First-principles data

1. PbCaCs2Br6 (Fm-3m): DFT-HSE06 volume 40.3 Å³/atom
2. IrTi5 (P4/mmm): HSE12+SOC density of states within about 0.2 eV of the Fermi level 0.635 states/eV per atom
3. Al3Cu2NiZrSc2 (Amm2): DFT (LDA) (remark: doubtful: it includes the strain energy of another functional's geometry) energy of formation -0.54 eV/atom
4. Pb5Se2I6 (C2/m): rev-vdW-DF2 mean electron mass 0.46 m_e
5. NbInO4 (P2/c), +1% [010] uniaxial strain: evGW@r²SCAN theoretical band gap 5.37 eV
6. Zn4Cd2STe2Se3 (Cm), (001) plane strained biaxially by -3%: DFT-r2SCAN volume 25.1 Å³/atom
7. Co4Fe2Si3Ge (Pmm2): PBEsol+DMFT theoretical band gap 0.00 eV
8. IrKSe2 (R-3m): DFT-r2SCAN energy of formation -0.77 eV/atom
9. PdIrHf2Si2 (P2_1/m): DFT-r2SCAN volume 15.9 Å³/atom
10. Pd4Co2Fe2As3P (Fmm2): DFT-PBEsol volume 13.2 Å³/atom
11. NiCs2F5 (P4/mmm): rMS-RPBEl (remark: doubtful: it includes the strain energy of another functional's geometry) energy of formation -2.20 eV/atom
12. Co8MoWTa2 (P3m1): DFT-HSE06 (remark: doubtful) energy of formation 0.00 eV/atom
13. Re2HfS3Se2Te (Cm), (001) plane strained biaxially by -0.8%: r²SCAN+rVV10 volume 20.5 Å³/atom
14. Mn2FeAl3 (P4/mmm), +2% biaxial strain in the (001) plane: PET-OMat-S (machine-learned potential) volume 12.5 Å³/atom
15. Pt8Ti (I4/mmm), -1% [110] uniaxial strain: DFT-r2SCAN volume 15.2 Å³/atom; vs lab value: unstrained Pt8Ti (I4/mmm): volume 14.96 Å³/atom (diffraction)
16. CoPdAs (P4/nmm): DFT-PBEsol density of states within about 0.2 eV of the Fermi level 0.206 states/eV per atom